Nb3Au2 intermetallic (I4/mmm), uniaxial ε_[100] = +3%, ε_⊥ = 0 by OFR2 → DOS within ~0.2 eV of E_F 0.684 states/eV per atom, E_strained − E_unstrained 11.55 meV/atom, uniaxial stress (+ tensile, − compressive) 7.054 GPa
Sc2IrAg (Fm-3m), on the lattice of Sc2IrCu by HSE06 hybrid DFT → theoretical energy gap 0.0 eV
CaLiScIn intermetallic (F-43m), at the lattice parameters of CaMgScIn by LDA (VWN) → DOS within ~0.2 eV of E_F 0.760 states/eV per atom, mean Fermi velocity ⟨v_F⟩ 2.901 10⁵ m/s
BeO (F-43m), -1.5% biaxial strain in the (001) plane by WC → E_strained − E_unstrained 3.608 meV/atom, average in-plane normal stress (+ tensile, − compressive) -5.588 GPa
AlGeO3 (P-31m) by r2SCAN meta-GGA (remark: without LO-TO splitting) → maximum zone-center phonon frequency (no LO-TO splitting) 821 cm^-1
ZrTi2SnS8 (zirconium titanium tin sulfide) (P2/m), (001) plane strained biaxially by +0.75% by HSE12s → theoretical energy gap 0.7 eV
AgLi3Sr2Ba2As4 (Imm2) by DFT (PBEsol) → ΔH_f -1.0 eV atom⁻¹
BiPO4 (I4_1/a) by DFT-LDA → average volume per atom 11 Å³ per atom [measured: BiPO4 (P21/m): volume = 13.44 Å³/atom (diffraction)]